- tetragonal Ni₂PCl (space group P4mm, #99): LDA density of states N(E) averaged over approximately E_F ± 0.4 eV 0.762 states/eV per atom
- NbZrCrN3 (space group I4mm): r2SCAN (remark: not the ground state) magnetic moment 0.4 μ_B/atom
- monoclinic Nb₆C₅N (space group C2/m, #12): PET-OMat-S (machine-learned potential) volume per atom 11 Å³ per atom
- monoclinic MgGeO₃ (space group C2/m, #12), in the unit cell of MgSiO₃: MACE-MPA-0 (machine-learned potential) bulk elastic modulus 168 GPa; vs experiment: unstrained MgGeO3 (ilmenite, R-3): bulk modulus 187 GPa (powder, isothermal, K' assumed 4, cubic anvil press XRD)
- orthorhombic SiS2 (space group Ibam), -2.25% uniaxial strain along [010], other dimensions held: HSE06 theoretical direct gap E_g,dir 4.113 eV
- alpha-AlAsO₄, biaxially strained by +4.5% in the (0001) plane: PBEsol volume per atom 15 Å³ per atom; vs experiment: unstrained AlAsO4 (P3121): volume 13.63 Å³/atom (293 K, diffraction)
- orthorhombic GeSi₂O₆ (space group C222, #21): PBE (remark: doubtful) m_h* (harmonic average over directions) 3.153 m0
- orthorhombic Ge₅Si (space group Imm2, #44), biaxially strained by -0.5% in the (001) plane: PBEsol maximum first-shell bond length around germanium 2.457 Å, lattice strain Δd/d_0 of the (001) planes 0.388 %
- rhombohedral ordered Ga₀.₆Al₀.₄As₀.₈Sb₀.₂ (space group R3m, #160): PET-OMat-S (machine-learned potential) Hill-averaged shear modulus G_H 36.45 GPa, E_VRH 90.70 GPa, elastic tensor component C11 113.3 GPa, elastic tensor component C12 35.16 GPa, elastic tensor component C13 28.17 GPa, elastic tensor component C33 122.2 GPa
- orthorhombic CuFeMnO₄ (space group Imma, #74): PET-OMat-S (machine-learned potential) (remark: doubtful: it relaxed to a cell whose proportions differ from the given one's by over 8%) lowest optical-branch frequency at the BZ center (negative for an imaginary mode) -45.82 cm-1
- monoclinic ordered Cd₁.₅Zn₀.₅SnO₄ (space group Pm, #6): PBEsol formation energy from the elements -1.4 eV per atom
- rhombohedral Ga₅Al₂PAs₆ (space group R3m, #160): PBEsol m_h* (harmonic average over directions) 0.126 m0